crystal	space group	system	theory	remark	result	experiment
CaRu$_2$O$_6$	P$\bar{3}$1m	Ca$_\text{Ru}^{0}$, simulation box of 27 atoms	vdW-DF2	doubtful: a missing or small moment may come from starting with too little spin, or none	net spin moment of the cell 0.490 μB; largest spin moment on one atom 0.138 μB	-
La$_2$Fe$_3$	P$\bar{3}$m1	-	PBEsol	-	magnetic moment 0.76 μB/atom	-
Cu$_6$InO$_8$	I4/mmm	-	HSE06	-	density of states within about 0.4 eV of the Fermi level 0.327 states/eV per atom	-
ZrMnGe	I4/mmm	(001) slab, film 13.5 angstroms in thickness	PBEsol	-	density of states within about 0.2 eV of the Fermi level 0.832 states/eV per atom; spin polarisation near the Fermi level 1.31 %; largest spin moment on one atom 1.436 μB	-
LaZr$_2$Ir$_2$	I4/mmm	-	PET-OMAD-S (machine-learned potential)	-	bulk modulus 131 GPa	-
NbV2C2	R-3m	(11-20) surface, 9.0 Å film	SevenNet-0 (machine-learned potential)	-	surface energy 2.81 J/m2	-
Cd$_5$ZnSe$_4$Te$_2$	Cm	-	HISS+SOC	-	calculated widest gap near the Fermi level 1.505 eV; calculated gap between filled and empty levels 1.505 eV	-
Ta4Rh	-	(110) film, about 10 Å thick ({310} on the underlying cubic axes), with Nb for the outermost Ta	PBEsol	-	density of states within about 0.2 eV of the Fermi level 1.330 states/eV per atom	-
Mn$_8$Co	I4/mmm	(101) slab, film 12.5 angstroms in thickness	PBEsol	doubtful	work function 4.19 eV	-
Fe$_2$CoPt$_7$Ni$_4$	P4mm	Cu$_\text{Ni}$ (site 3 of 4), 12.5% Cu doping	PBEsol	-	lattice constant a 2.681 Å; lattice constant c 25.43 Å; mean distance from the doped site to its 12 nearest neighbours 2.642 Å; change in volume per atom 0.305 %	-
ZnInGa	C2/m	(001) surface, 17.9 Å film	HSE06	-	calculated band gap 0.00 eV	-
V$_3$Al	P4/mmm	-	HSE06	-	density of states within about 0.4 eV of the Fermi level 0.529 states/eV per atom	-
ZnSnGe$_2$O$_7$	C2	V$_\text{O}^{0}$ (site 1 of 4), 33-atom cell, chemical potentials of the pure elements	HSE06	-	formation energy 3.25 eV	-
VRhNiZn	P4mm	-	PBEsol	-	lowest optical phonon at the zone centre (negative if imaginary) 133.1 cm⁻¹	-
barite-type TlO$_4$Cl	-	-	MACE-MPA-0 (machine-learned potential)	-	volume 18.5 Å³/atom	volume 17.02 Å³/atom (diffraction)
SrCa$_2$CuF$_8$	P$\bar{1}$	Cu$_\text{i}^{0}$, simulation box of 36 atoms	LDA+U	-	net spin moment of the cell 2 μB; largest spin moment on one atom 0.517 μB	-